Computed values

Task: estimate the PBE+D3(BJ) result for VBiSe4 (P-6m2).
Answer: ΔE_f -0.24 eV/atom

Task: estimate the DFT (PBE) result for MgZnO2 (P3m1) (remark: doubtful: it includes the strain energy of another functional's geometry).
Answer: ΔE_f -1.98 eV/atom

Task: estimate the SevenNet-0+D3(BJ) (machine-learned potential) result for Cd3ZnBe2Te6 (P1).
Answer: ΔE_f -0.33 eV/atom

Q: What does DFT (PBEsol) give for cubic perovskite CrBaO3 (Pm-3m) (remark: not the ground state)?
A: The ΔE_f is -2.44 eV/atom.

Task: estimate the DFT-LDA result for H3AlS3 (P212121) (remark: doubtful: it includes the strain energy of another functional's geometry).
Answer: ΔE_f -0.59 eV/atom

Task: estimate the SevenNet-0 (machine-learned potential) result for RuZrSr2O6 (P4/mmm) (remark: not the ground state).
Answer: ΔE_f -2.48 eV/atom

Q: What does r2SCAN+rVV10 give for BiPt2Y2Sb (R3m)?
A: The ΔE_f is -1.26 eV/atom.

Task: estimate the r2SCAN+rVV10 result for SrAg4PbO4 (C2) (remark: doubtful: it includes the strain energy of another functional's geometry).
Answer: ΔE_f -0.95 eV/atom

Q: What does SevenNet-0 (machine-learned potential) give for FeCoC2 (Pmc21) (remark: doubtful: it relaxed to a cell whose proportions differ from the given one's by over 8%)?
A: The ΔE_f is 0.40 eV/atom.

Task: estimate the DFT (PBEsol) result for α-WO3 (P4/ncc).
Answer: ΔE_f -2.21 eV/atom
In the lab, WO3 (P21/c) shows a formation enthalpy of -842.9 kJ/mol.

Q: What does DFT (PBEsol) give for Cu2InScO4 (P-3m1)?
A: The ΔE_f is -1.80 eV/atom.

Q: What does optB88-vdW give for VMoN2 (P-6m2) (remark: doubtful: it includes the strain energy of another functional's geometry)?
A: The ΔE_f is -0.95 eV/atom.

Task: estimate the DFT (PBE) result for NaCu4Sb2 (R-3m).
Answer: ΔE_f -0.09 eV/atom

Task: estimate the TPSS result for IrNi3Si4 (Pm) (remark: doubtful: it includes the strain energy of another functional's geometry).
Answer: ΔE_f -0.55 eV/atom

Task: estimate the PET-OMat-S (machine-learned potential) result for zinc-blende HfC.
Answer: ΔE_f -0.38 eV/atom
Measurements on HfC (Fm-3m) find a formation enthalpy of -208 kJ/mol (298 K).

Task: estimate the rSCAN result for SiO2 (Imma) (remark: doubtful: it includes the strain energy of another functional's geometry).
Answer: ΔE_f -3.05 eV/atom
In experiments on SiO2 (alpha quartz, P3121), the formation enthalpy is -910.94 kJ/mol.